With HSE12s+SOC, we obtain for Cu2HgSiS3Se(010) [Cm, #8] (3.9 Å thin film) a calculated smallest direct gap of 2.560 eV. With DFT-PBEsol, we obtain for Ca2LaTaO6(010) [C2/m, #12] (5.9 Å thin film) a calculated smallest direct gap of 2.838 eV. Calculations on β-NaFeO2-type ZnGeN2(010) (12.8 Å thin film) with hybrid DFT (HSE06) yield a calculated smallest direct gap of 2.930 eV. Measurements on bulk ZnGeN2 (Pna21) find a band gap of 3.2 eV. Calculations on the (100) surface of Cs2TlVSe4 [I-42m] (4.2 Å film) with r2SCAN+D3(BJ) yield a calculated smallest direct gap of 1.899 eV. Calculations on the (001) surface of GeSi5 [P2/c] (12.3 Å film, hydrogen-capped) with hybrid DFT (HSE06) yield a calculated smallest direct gap of 1.762 eV. Calculations on BeZn3Se4(11-20) [R3m, #160] (7.8 Å thin film) with HISS yield a calculated smallest direct gap of 3.627 eV. With hybrid DFT (HSE06), we obtain for a (010) film of FrLi2As (about 14 Å thick (on the ordered crystal's own axes), with Na for the outermost Li) a calculated smallest direct gap of 0.626 eV. With hybrid DFT (HSE06), we obtain for SrScAgTe3(010) [P21/m, #11] (8.5 Å thin film) a calculated smallest direct gap of 2.079 eV. Calculations on Be2HgZnTe4 [P3m1] with hybrid DFT (HSE06) yield a calculated smallest direct gap of 1.526 eV and a hole mass (harmonic mean over directions) of 0.307 m_e. With hybrid DFT (HSE06), we obtain for NaBeP(11-20) [P-6m2, #187] (9.1 Å thin film) a calculated smallest direct gap of 1.765 eV. With hybrid DFT (HSE06), we obtain for SrTiO3 [P21/m, #11] a calculated smallest direct gap of 5.894 eV. Measurements on SrTiO3 (perovskite, Pm-3m) find a smallest direct gap of 3.75 eV (ellipsometry). Calculations on ordered PbSe0.5Te0.5(110) [P2/m, #10] (7.7 Å thin film) with HSE12 yield a calculated smallest direct gap of 1.621 eV. Experiment gives bulk PbSe0.5Te0.5 (alloy, Fm-3m) a band gap of 0.3 eV (300 K, optical gap). With DFT-PBEsol, we obtain for the (110) surface of Fr2TlRhF6 [Fm-3m] (9.8 Å film) a calculated smallest direct gap of 1.145 eV. With HSEsol, we obtain for MgZn2SSe2(11-20) [P3m1, #156] (4.0 Å thin film) a calculated smallest direct gap of 3.599 eV. Calculations on Cd3Hg2S2Te3 [Cm, #8] with hybrid DFT (HSE06) yield a calculated smallest direct gap of 0.610 eV. With HISS, we obtain for In2Ga2BAs5(100) [I-4m2, #119] (7.9 Å thin film) a calculated smallest direct gap of 1.162 eV.